MoSi2-type PdTi2 [I4/mmm, no. 139] was studied in r2SCAN+rVV10, where its formation energy equals -0.45 eV/atom.
Within r2SCAN meta-GGA, BGGSe (BaGa2GeSe6) [P1, no. 1] is found to have a lattice thermal conductivity along the most conductive direction at room temperature (BTE, r2SCAN) of 0.70 W/m-K.
SrRu2O6 [P-31m] was studied in r2SCAN meta-GGA, where its B0 equals 104 GPa.
Within Boltzmann equation in r2SCAN, wolframite-type gallium orthotantalate is found to have an off-diagonal fraction κOD/κL at room temperature (BTE, r2SCAN) of 4.80 %, a κL,max/κL,min at room temperature (r2SCAN, BTE) of 1.68, a r2SCAN phonon thermal conductivity κph in the direction of poorest heat conduction at room temperature of 6.99 W/m-K, an average relative linewidth ⟨Γ/ω⟩ at room temperature from the r2SCAN phonon Boltzmann equation of 1.84 % and an average κL at room temperature (BTE, r2SCAN) of 9.59 W/m-K.
Within GW (G0W0 from r2SCAN), S2Sb2Se [Pnma, no. 62] (start: r²SCAN) is found to have a calculated bandgap of 0.35 eV. Experiment gives S2Sb2Se (alloy, Pnma) a band gap of 1.42 eV (film, optical transmission).
Within r2SCAN+rVV10, Ga2SbSc5 [I4/mcm, no. 140] is found to have a maximum on-site magnetic moment of 0.30 μ_B, a magnetic polarization J of 0.14 T, an abs((N_↑ − N_↓)/(N_↑ + N_↓)) at EF of 69 % and a ferromagnetic stabilization energy relative to the lowest competing magnetic order of 9 meV per magnetic atom.
Within r2SCAN meta-GGA, a (211)-oriented surface of Mo3Si3W2 [Ibam, no. 72] is found to have a work function Φ of 4.59 eV.
Ba2O8Sn3 [C2/m, no. 12] was studied in r2SCAN meta-GGA, where its volume per atom equals 16.2 A^3/atom.